Simulation summary

PBE run on CdSnPBi (#160) finished: ΔHf = 0.0 eV per atom
PBEsol+D3(BJ) run on CdHgZnTe3 (P3m1) finished: ΔHf = -0.2 eV per atom
PBE run on In₆N₅P (#8) (remark: doubtful: it includes the strain energy of another functional's geometry) finished: ΔHf = 0.1 eV per atom
PBE+D3(BJ) run on Sn5S8Se2 (P-3m1), P-3m1 order with 20% unlike pairs finished: ΔHf = -0.5 eV per atom
PET-OMat-S (machine-learned potential) run on Co₃RuGeSi₃ (#146) finished: ΔHf = -0.5 eV per atom
PET-OMAD-S (machine-learned potential) run on Sn₄NbSc (#22) finished: ΔHf = -0.3 eV per atom
rVV10 run on PtNbS₂Se₂ (#12) finished: ΔHf = -0.5 eV per atom
optB88-vdW run on Al₂CdSe₂Te₂ (#40), ordering with C2 symmetry, 50% of pairs unlike (remark: doubtful: it includes the strain energy of another functional's geometry) finished: ΔHf = -0.6 eV per atom
PBE run on Ni₃IrSi₂ (#164) finished: ΔHf = -0.5 eV per atom
AM05 run on Al₃GaSb₂As₂ (#160) finished: ΔHf = -0.2 eV per atom
SevenNet-0 (machine-learned potential) run on calcium ruthenium trioxide (#63) finished: ΔHf = -1.8 eV per atom
LDA run on GaB₅N₄P₂ (#38) (remark: doubtful: it includes the strain energy of another functional's geometry) finished: ΔHf = -0.2 eV per atom
PBE run on zinc germanium dinitride (#160) (remark: doubtful: it includes the strain energy of another functional's geometry) finished: ΔHf = 0.0 eV per atom
PBE run on palladium monosulfide (#225) finished: ΔHf = -0.1 eV per atom [measured: PdS (P42/m): formation enthalpy = -75 kJ/mol (298 K, thermochemical tables)]
r2SCAN run on ZrHfY₂O₇ (#8) finished: ΔHf = -3.7 eV per atom
PBE run on Sc₂Ge₂Te₅ (#164) (remark: doubtful: it includes the strain energy of another functional's geometry) finished: ΔHf = -0.7 eV per atom